Within MACE-MPA-0 (machine-learned potential), Mo2WN3 (P-3m1, no. 164) is found to have an enthalpy of formation of -0.34 eV per atom.
Within MACE-MPA-0+D3(BJ) (machine-learned potential), 1T-HfS2 (P-3m1) (-1.5% biaxial strain in the (0001) plane) is found to have a mean atomic volume of 21.1 A^3/atom.
bct indium (under 1 GPa) was studied in PBE, where its density ρ equals 7.112 g/cc, its nearest-neighbor distance averaged over all atoms equals 3.328 angstrom and its volumetric change equals -2.564 %. As measured, In (distorted ccp, I4/mmm) at ambient pressure has a density of 7.31 g/cm³.
Within rev-vdW-DF2, Sn4S3Se (Imm2) (on the lattice of Pb4S3Se) (remark: doubtful) is found to have a conduction-band effective mass of 0.17 m_e.
TiSiC2 (R3m, no. 160) ((0001) biaxial strain, ε = +1%) was studied in PET-MAD-S 1.6+D3(BJ) (machine-learned potential), where its strain energy per atom equals 2.896 meV/atom and its average in-plane stress (tensile positive) equals 3.998 GPa.
Within PET-MAD-S 1.6+D3(BJ) (machine-learned potential), ZrS2 (zirconium disulfide) (P21/c, no. 14) is found to have a mean atomic volume of 20.5 A^3/atom.
Mo3Nb (Cmmm, no. 65) was studied in SevenNet-l3i5 (machine-learned potential), where its enthalpy of formation equals -0.07 eV per atom.
Within LDA, rhombohedral antimony (R-3m, no. 166) (shear strain of +2.25% between the [0001] and [1-100] directions) (remark: doubtful: the k-mesh, or the interpolation on it, may be too coarse) is found to have a N(E) within ~0.2 eV of E_F of 0.081 states/eV per atom.
Within GFN1-xTB (tight binding), In3PAs2 (Imm2, no. 44) is found to have a mean atomic volume of 27.5 A^3/atom.
NaAgO (I4/mmm) (started as I-4m2) was studied in SevenNet-l3i5 (machine-learned potential), where its mean atomic volume equals 18.0 A^3/atom. When it is measured, the volume is 17.43 Å³/atom (diffraction).
Within PBE, CsCl-type cesium iodide ((110) biaxial strain, ε = -3.6%) is found to have a minimum optical phonon frequency ω_min at the Γ point (imaginary modes negative) of 42.25 cm⁻¹, an average electronic part of the relative permittivity of 3.296 and a n_avg (long-wavelength limit, mean over directions) of 1.815. Experimentally, unstrained CsI (Pm-3m) has an electronic permittivity of 3.02 and a refractive index of 1.7876 (at 589.3 nm).
Zr6CN5 (C2/m, no. 12) ((010) biaxial strain, ε = +1.5%) was studied in PET-MAD-S 1.6 (machine-learned potential), where its mean atomic volume equals 12.6 A^3/atom.